DFT results

ordered Mg0.5Cd0.5S in R3m, (11-20) surface, 8.1 Å thick film by r²SCAN -> computed lowest direct bandgap 2.904 eV
W4S3Se5 in P3m1, Bi substituting for Se (site 3 of 5), 1 in 15 by r²SCAN+D3(BJ) -> cell parameter a 3.248 Å, lattice parameter c 26.02 Å, ⟨dNN⟩ (dopant site, 3-fold coordination) 2.872 Å, per-atom volume change ΔV/V0 1.407 %
Ta2O5 in Pmmn by MACE-MPA-0 (machine-learned potential) (remark: doubtful) -> volume 14.2 Å^3/atom [measured: Ta2O5 (Pmmm): volume = 12.73 Å³/atom (diffraction)]
Hf2TiSnO8 in Cm by RPBE (remark: doubtful) -> electron effective mass m* 1.53 mₑ
ordered GaTe0.25S0.25Se0.5 in P3m1 by GW (G0W0@PBE) -> computed Eg 1.31 eV
ordered Ga0.5Al0.5N in P3m1, neutral aluminum self-interstitial (Al_{i}), supercell of 36 atoms by HSE06@PBE -> computed widest band gap in the vicinity of the Fermi level 1.651 eV, computed HOMO-LUMO gap 1.064 eV, total spin moment per cell 1 μB, highest spin magnetic moment among all atomic sites 0.158 μB
Ag2In2TeSe3 in Fmm2 by GGA-PBEsol -> S-wave velocity of the polycrystalline material 1.544 km s⁻¹, Debye temperature from elastic wave velocities 169.5 K
ordered Ga0.75Al0.25As in Pm, silicon-on-gallium substitution (Si_{Ga}) (site 1 of 3), sublattice concentration 1/12 by GGA-PBEsol -> substitution energy 1.31 eV